| Crystal | Space group | System | Functional | Remark | Result | experiment |
|---|---|---|---|---|---|---|
| pyrite-type OsSe<sub>2</sub> | - | - | PBE | doubtful: it includes the strain energy of another functional's geometry | formation energy per atom -0.17 eV atom⁻¹ | formation enthalpy -28.7 kcal/mol (298 K) |
| LuTaSe4 | P-4m2 | - | PBEsol | - | calculated density 8.058 g/cc; mean NN distance 2.652 Å; a 4.530 Å; lattice constant c 6.747 Å; average Se-site bond length (first coordination sphere) 2.966 Å | - |
| Cd<sub>6</sub>S<sub>5</sub>Te | P3m1, #156 | - | PBEsol | - | lowest optical-branch frequency at the BZ center (negative for an imaginary mode) 22.63 cm⁻¹ | - |
| AsClCuIn | R3m, #160 | - | HSE06 | - | calculated band gap 0.00 eV | - |
| InSi | I-4m2, #119 | - | PBEsol | - | cell volume per atom 20.9 A^3/atom | - |
| Na<sub>3</sub>S<sub>4</sub>Ta | I-43m, #217 | - | r2SCAN | - | directionally averaged hole effective mass (harmonic mean) 0.865 m_e | - |
| C<sub>2</sub>WZr | R-3m, #166 | - | LDA | - | electronic density of states near the Fermi level (within about 0.2 eV) 0.290 states/eV per atom; average Fermi velocity 5.855 10⁵ m/s | - |
| PbSnO3 | P4mm | - | PET-OMAD-S (machine-learned potential) | - | cell volume per atom 13.7 A^3/atom | PbSnO3 (Fd-3m): volume 15.39 Å³/atom (diffraction) |
| FeNbO<sub>6</sub>Sr<sub>2</sub> | P4/mmm, #123 | biaxial ε<sub>∥</sub> = +4.5%, (110) plane | PBEsol | - | cell volume per atom 13.0 A^3/atom | - |
| ordered Hf<sub>0.5</sub>Zr<sub>0.5</sub>SeTe | Pm, #6 | +2% [010] uniaxial strain | PBE+D3(BJ) | - | maximum first-shell bond length around zirconium 2.909 Å; average transverse strain -0.376 % | - |
| Ge<sub>2</sub>PbSi | Pmm2, #25 | +3% [100] uniaxial strain | PET-OMAD-S (machine-learned potential) | - | cell volume per atom 26.4 A^3/atom | - |
| wurtzite CdSe | - | - | r2SCAN | - | melting temperature T<sub>m</sub> 1383 K | melting point 1258 °C (hexagonal) |
| GaIn<sub>5</sub>Se<sub>6</sub> | - | atomically thin sheet, biaxial in-plane strain ε = +1.2% | HSE06@PBE | - | calculated band gap 1.90 eV | - |
| perovskite AlCTi<sub>3</sub> | - | under an applied pressure of 4 GPa | SevenNet-0 (machine-learned potential) | - | cell volume per atom 14.1 A^3/atom | - |
| AlNbO<sub>4</sub> | P-42<sub>1</sub>m, #113 | - | SevenNet-0 (machine-learned potential) | - | cell volume per atom 11.1 A^3/atom | - |
| Pt<sub>2</sub>Si<sub>3</sub>V | Pmc2<sub>1</sub>, #26 | biaxial ε<sub>∥</sub> = +1.2%, (001) plane | PBEsol | - | electronic density of states near the Fermi level (within about 0.4 eV) 0.368 states/eV per atom; energy relative to the unstrained structure 4.353 meV per atom; average in-plane stress (tensile positive) 4.141 GPa | - |